1. PdFePt2 [Imm2, No. 44]: HSEsol theoretical VBM–CBM gap 0.00 eV
2. NiCr5Nb6 [Immm, No. 71]: LDA theoretical VBM–CBM gap 0.00 eV
3. TiMnIrPt [Pmmm], on the lattice of TiMnCoPt: r²SCAN-L theoretical VBM–CBM gap 0.00 eV
4. SnCoAg2S4 [I-4, No. 82], (001) biaxial strain, ε = +1%: r²SCAN+rVV10 theoretical VBM–CBM gap 0.94 eV
5. PbCdSTe [R3m], at 0.5 GPa: HSE06 theoretical VBM–CBM gap 0.64 eV
6. Al2Ir3Ta [P4/mmm, No. 123], 5 GPa: HSE12s+SOC theoretical VBM–CBM gap 0.00 eV
7. MoP2 [C2/m, No. 12]: vdW-DF-cx theoretical VBM–CBM gap 0.00 eV; vs expt.: MoP2 (orthorhombic Cmc21): band gap 0 eV (metallic, no gap)
8. C6H10Br2HgN2S4 [P-1, No. 2], 1.5 GPa: DD-PBE0 theoretical VBM–CBM gap 4.87 eV
9. Al2FeSr [Cmcm, No. 63]: PBEsol (remark: not the ground state) theoretical VBM–CBM gap 0.00 eV
10. Hf2TaZrS8 [P3m1]: r²SCAN-L theoretical VBM–CBM gap 0.00 eV
11. CdMgS2 [P-3m1, No. 164]: r²SCAN-L theoretical VBM–CBM gap 1.76 eV
12. Sc2BiSbSe6 [Cm]: HSE06+D3 (remark: doubtful: the k-points may have missed a band edge, or a crossing of bands) theoretical VBM–CBM gap 1.47 eV
13. Nb4Cr [I4/m]: r2SCAN theoretical VBM–CBM gap 0.00 eV
14. SnPdS [Pca21, No. 29]: GW (G0W0@r²SCAN) theoretical VBM–CBM gap 0.52 eV
15. Cr2TaTiC4 [R-3m, No. 166], cell parameters taken from ZrTaCr2C4: HLE17 theoretical VBM–CBM gap 0.00 eV
16. CH7N7O4 [Pc], -1% biaxial strain in the (001) plane: HISS theoretical VBM–CBM gap 4.32 eV
17. L12 TaCo3 [Pm-3m]: LAK theoretical VBM–CBM gap 0.00 eV
18. Re5Ag3 [Cmm2]: PBEsol theoretical VBM–CBM gap 0.00 eV
19. Au3Cr [Pm-3m, No. 221], (001) biaxial strain, ε = +2%: HSE06 theoretical VBM–CBM gap 0.00 eV
20. LiCdSeH [R-3m]: TASK theoretical VBM–CBM gap 3.45 eV
21. NaCl-type GaTe, ε_[110] = -0.5%, uniaxial: vdW-DF3-opt1 theoretical VBM–CBM gap 0.00 eV; vs expt.: unstrained GaTe (layered, C2/m): band gap 1.8 eV (0 K)
22. ZnAgAsO4 [I-4, No. 82]: Hartree-Fock theoretical VBM–CBM gap 11.92 eV
23. LiAu6Mn [C2/m, No. 12], cell parameters taken from MnAu6Zn: PBEsol theoretical VBM–CBM gap 0.00 eV
24. AgPAsN [P1, No. 1]: HSE06 (remark: doubtful: the cells may differ in a second way, such as a distortion that only some of them made, so their differences needn't come from the stated change) theoretical VBM–CBM gap 0.48 eV